{"compound": "LuCoIn5", "space_group": "P4/mmm", "method": "HSE06", "remark": "without LO-TO splitting", "maximum zone-center phonon frequency (no LO-TO splitting) [cm-1]": 199}
{"compound": "A15 Nb3Rh", "system": "+1.5% equibiaxial strain in (001)", "method": "r²SCAN", "remark": "without LO-TO splitting", "maximum zone-center phonon frequency (no LO-TO splitting) [cm-1]": 299}
{"compound": "K3Ta2BiO9", "space_group": "P-3m1", "method": "MACE-MPA-0 (machine-learned potential)", "remark": "without LO-TO splitting", "maximum zone-center phonon frequency (no LO-TO splitting) [cm-1]": 813}
{"compound": "LaIr2B2N", "space_group": "I4/mmm", "system": "[001] axis strained uniaxially by -0.8%", "method": "HSE03", "remark": "without LO-TO splitting", "maximum zone-center phonon frequency (no LO-TO splitting) [cm-1]": 1124}
{"compound": "Zn3S2Te", "space_group": "P3m1", "method": "Stillinger-Weber (force field)", "remark": "without LO-TO splitting", "maximum zone-center phonon frequency (no LO-TO splitting) [cm-1]": 445}
{"compound": "NiV", "space_group": "Pm-3m", "system": "at the lattice parameters of MoV", "method": "r²SCAN", "remark": "without LO-TO splitting", "maximum zone-center phonon frequency (no LO-TO splitting) [cm-1]": 201}
{"compound": "NbOFBr2", "space_group": "C2", "method": "HSE06+D3(BJ)", "remark": "without LO-TO splitting", "maximum zone-center phonon frequency (no LO-TO splitting) [cm-1]": 710}
{"compound": "Ag2ZnGa2", "space_group": "P-3m1", "method": "r²SCAN", "remark": "without LO-TO splitting", "maximum zone-center phonon frequency (no LO-TO splitting) [cm-1]": 211}
{"compound": "RbYIn2F6", "space_group": "R3", "system": "at p = 6 GPa", "method": "PET-OMat-S (machine-learned potential)", "remark": "without LO-TO splitting", "maximum zone-center phonon frequency (no LO-TO splitting) [cm-1]": 465}
{"compound": "SrHSCl", "space_group": "P63mc", "method": "r²SCAN", "remark": "without LO-TO splitting", "maximum zone-center phonon frequency (no LO-TO splitting) [cm-1]": 2727}
{"compound": "wurtzite GaN", "space_group": "P63mc", "system": "+3% biaxial strain in the (10-10) plane", "method": "PET-MAD-S 1.6 (machine-learned potential)", "remark": "without LO-TO splitting", "maximum zone-center phonon frequency (no LO-TO splitting) [cm-1]": 631, "measured": "unstrained GaN (P63mc): highest zone-centre phonon = 692 cm⁻¹ (300 K, inelastic x-ray scattering)"}
{"compound": "VIrMn", "space_group": "P63/mmc", "method": "HSE06", "remark": "without LO-TO splitting", "maximum zone-center phonon frequency (no LO-TO splitting) [cm-1]": 274}
{"compound": "Y2Ir2In", "space_group": "Immm", "method": "PET-OMAD-S (machine-learned potential)", "remark": "without LO-TO splitting", "maximum zone-center phonon frequency (no LO-TO splitting) [cm-1]": 191}
{"compound": "Cd4S2SeTe", "space_group": "I-42m", "method": "MACE-MPA-0 (machine-learned potential)", "remark": "without LO-TO splitting", "maximum zone-center phonon frequency (no LO-TO splitting) [cm-1]": 239}
{"compound": "SrMnAs", "space_group": "P4/nmm", "method": "r²SCAN+D3(BJ)", "remark": "not the ground state; doubtful: it relaxed to a cell whose proportions differ from the given one's by over 8%; without LO-TO splitting", "maximum zone-center phonon frequency (no LO-TO splitting) [cm-1]": 216}
{"compound": "Sr2P2O7", "space_group": "C2/m", "system": "+1.12% shear strain between [001] and [010]", "method": "r²SCAN+D4", "remark": "without LO-TO splitting", "maximum zone-center phonon frequency (no LO-TO splitting) [cm-1]": 1107}
{"compound": "Mg2Cd3S3Se2", "space_group": "R3m", "system": "-1.5% biaxial strain in the (0001) plane", "method": "r²SCAN", "remark": "without LO-TO splitting", "maximum zone-center phonon frequency (no LO-TO splitting) [cm-1]": 369}
{"compound": "delafossite AgAlO2", "space_group": "R-3m", "system": "+1.6% equibiaxial strain in (10-10)", "method": "r²SCAN", "remark": "without LO-TO splitting", "maximum zone-center phonon frequency (no LO-TO splitting) [cm-1]": 682, "measured": "unstrained AgAlO2 (3-layer polytype, R-3m): highest zone-centre phonon = 711 cm⁻¹ (powder, Raman)"}
{"compound": "Ti2NbC2Si", "space_group": "P63mc", "method": "PET-OMAD-S (machine-learned potential)", "remark": "without LO-TO splitting", "maximum zone-center phonon frequency (no LO-TO splitting) [cm-1]": 650}
{"compound": "open-framework Si (Si24)", "space_group": "Cmcm", "system": "+0.5% equibiaxial strain in (010)", "method": "SevenNet-0 (machine-learned potential)", "remark": "without LO-TO splitting", "maximum zone-center phonon frequency (no LO-TO splitting) [cm-1]": 428, "measured": "unstrained Si (diamond, Fd-3m): highest zone-centre phonon = 520.2 cm⁻¹ (single crystal, 298 K, Raman scattering)"}
{"compound": "wurtzite ZnO", "space_group": "P63mc", "system": "[1-100], [11-20] shear strain component = +1.5%", "method": "Tersoff (force field)", "remark": "without LO-TO splitting", "maximum zone-center phonon frequency (no LO-TO splitting) [cm-1]": 678, "measured": "unstrained ZnO (P63mc): highest zone-centre phonon = 551.7 cm⁻¹ (single crystal, 10 K, inelastic neutron scattering)"}
{"compound": "A15 Cr3Pt", "space_group": "Pm-3n", "system": "at 6 GPa", "method": "PET-MAD-S 1.6 (machine-learned potential)", "remark": "without LO-TO splitting", "maximum zone-center phonon frequency (no LO-TO splitting) [cm-1]": 246}
{"compound": "La2TaNbSe8", "space_group": "C2", "system": "on the lattice of Lu2TaNbSe8", "method": "PBEsol", "remark": "without LO-TO splitting", "maximum zone-center phonon frequency (no LO-TO splitting) [cm-1]": 291}
{"compound": "ZrSe", "space_group": "P4/nmm", "method": "HSE06", "remark": "without LO-TO splitting", "maximum zone-center phonon frequency (no LO-TO splitting) [cm-1]": 219}